crystal; symmetry; functional; shear modulus [GPa]; Young's modulus [GPa]; expt.
tetragonal B₂CoIr₅Mg₂; No. 127; r2SCAN; 107; 280; -
tetragonal CsGa₈Pt₅; No. 127; r2SCAN; 14; 40; -
monazite CeO₄P; -; r²SCAN+U; 55; 143; shear modulus 58 GPa (polycrystal), Young's modulus 150 GPa (polycrystal)
monoclinic CaO₁₂Ti₆; No. 12; r2SCAN; 69; 183; -
monoclinic Bi₇CaLa₇O₃₂Te; No. 3; r2SCAN; 51; 134; -
olivine GeMn₂O₄; -; r²SCAN+U; 47; 124; -
monoclinic O₅OsTl₂; No. 14; r2SCAN; 10; 25; -
Th3IrIn5; P-62m; r2SCAN; 49; 125; -
tetragonal GeHfO₄; No. 109; r2SCAN; 108; 279; -
tetragonal KNiS₄V; No. 136; r²SCAN+rVV10; 9; 24; -
tetragonal BaC₂N₄Zn; No. 122; r2SCAN; 21; 57; -
Ta4Nb3Te14; C2/m; r²SCAN+rVV10; 26; 65; -
cubic CuO₄Tc; No. 227; r²SCAN+U+rVV10; 12; 34; -
tetragonal Ac₂N₆V₂Y; No. 139; r2SCAN; 80; 206; -
monoclinic ordered Rb₀.₅Li₀.₅BaHgSeSF; No. 12; r²SCAN+rVV10; 20; 51; -
cubic Dy₅Ga₂Ir₂Lu₃; No. 216; r2SCAN; 33; 86; -
tetragonal AsHfSi; No. 139; r2SCAN; 87; 213; -
15R-CSi; -; r2SCAN; 202; 469; "Young's modulus 442 GPa (15R, single crystal, 298 K, nanoindentation, Lely platelet); CSi (α, P63mc): shear modulus 191 GPa (polycrystal, dynamic resonance)"
MgMo6S8; P1; r2SCAN; 22; 59; -
InAl3N4; Pmn21; r2SCAN; 109; 275; -
monoclinic N₅Zr₆; No. 12; r2SCAN; 124; 315; -
orthorhombic Co₂Li₃Mn₃O₈; No. 42; r²SCAN+U; 74; 189; -
tetragonal CaGd₂O₃; No. 139; r2SCAN; 87; 216; -
tetragonal As₄KLaNi₄; No. 123; r2SCAN; 29; 75; -